Simulation summary

According to DFT (PBEsol), SrMgO2 (No. 129) has a lowest optical-branch frequency at the BZ center (negative for an imaginary mode) of 66.12 cm⁻¹, a ⟨ε_∞⟩ of 3.666, a direction-averaged n(0) of 1.915 and a n_e − n_o of 0.072.
At the HSE06 hybrid DFT level, CsCl-type RuSi (No. 221) (-1.2% uniaxial strain along [111]) shows a lowest optical-branch frequency at the BZ center (negative for an imaginary mode) of 217.2 cm⁻¹.
At the r2SCAN meta-GGA level, WAlO4 (Cmmm) (+2% biaxial strain in the (001) plane, other dimensions held) shows a lowest optical-branch frequency at the BZ center (negative for an imaginary mode) of 176.5 cm⁻¹.
Experiment gives unstrained ZnS (cubic, F-43m) a refractive index of 2.36 (polycrystal, at 600 nm, CVD, hot isostatically pressed, multispectral grade). Experiment gives unstrained ZnS (phase not stated) an electronic permittivity of 5.13. At the DFT (PBEsol) level, 8H-ZnS (+0.8% biaxial strain in the (11-20) plane) shows a lowest optical-branch frequency at the BZ center (negative for an imaginary mode) of 33.11 cm⁻¹, a ⟨ε_∞⟩ of 6.085 and a direction-averaged n(0) of 2.467.
At the AM05 level, Nb3Ru (No. 225) (at 15 GPa) shows a lowest optical-branch frequency at the BZ center (negative for an imaginary mode) of 221.0 cm⁻¹.
At the r2SCAN meta-GGA level, Co2NiSi3P6 (No. 5) (+2.4% biaxial strain in the (010) plane, other dimensions held) shows a lowest optical-branch frequency at the BZ center (negative for an imaginary mode) of 82.30 cm⁻¹.
At the PET-OMat-S (machine-learned potential) level, ordered AlAs0.25Sb0.75 (No. 156) shows a lowest optical-branch frequency at the BZ center (negative for an imaginary mode) of 42.16 cm⁻¹, an average κ_L at room temperature of 23.04 W/(m K), a lattice thermal conductivity perpendicular to the c axis at room temperature of 25.18 W/(m K), a κ_L along the c axis at room temperature of 18.75 W/(m K) and a Tr(κ_L)/3 at room temperature with zero isotopic mass variance of 23.38 W/(m K).
According to r2SCAN meta-GGA, ordered AgGaS0.5Se1.5 (No. 5) (+1.6% biaxial strain in the (001) plane) has a lowest optical-branch frequency at the BZ center (negative for an imaginary mode) of 30.00 cm⁻¹.
At the vdW-DF-C09 level, Ca3SeC3 (Cmmm) (+0.5% uniaxial strain along [010]) shows a lowest optical-branch frequency at the BZ center (negative for an imaginary mode) of 27.69 cm⁻¹.
At the r2SCAN meta-GGA level, InAl3Ga2N6 (Cm) shows a lowest optical-branch frequency at the BZ center (negative for an imaginary mode) of 144.3 cm⁻¹, a ⟨ε_∞⟩ of 5.015 and a direction-averaged n(0) of 2.239.
In the lab, CuAlO2 (R-3m) shows an electronic permittivity of 3.6 (single crystal, along c, refractive index from interference fringes). According to r2SCAN+D3(BJ)-ATM, 2H-CuAlO2 (P63/mmc) has a lowest optical-branch frequency at the BZ center (negative for an imaginary mode) of 76.25 cm⁻¹, a ⟨ε_∞⟩ of 5.270, a direction-averaged n(0) of 2.296 and a n_e − n_o of -0.365.
At the PET-OMat-S (machine-learned potential) level, KBaTi2O6 (Fm-3m) shows a lowest optical-branch frequency at the BZ center (negative for an imaginary mode) of -183.6 cm⁻¹.
At the r2SCAN meta-GGA level, Zr2TaNbO8F2 (P2) (+0.75% biaxial strain in the (001) plane) shows a lowest optical-branch frequency at the BZ center (negative for an imaginary mode) of 99.89 cm⁻¹.
According to r2SCAN+rVV10, In2GaF5 (I4mm) (+1% uniaxial strain along [110]) has a lowest optical-branch frequency at the BZ center (negative for an imaginary mode) of 49.36 cm⁻¹.
At the HISS level, ScPtPd2 (No. 123) (at 15 GPa) shows a lowest optical-branch frequency at the BZ center (negative for an imaginary mode) of 146.9 cm⁻¹.
At the r2SCAN meta-GGA level, YFe2Ga2C (No. 123) (+3% biaxial strain in the (001) plane) shows a lowest optical-branch frequency at the BZ center (negative for an imaginary mode) of 133.3 cm⁻¹.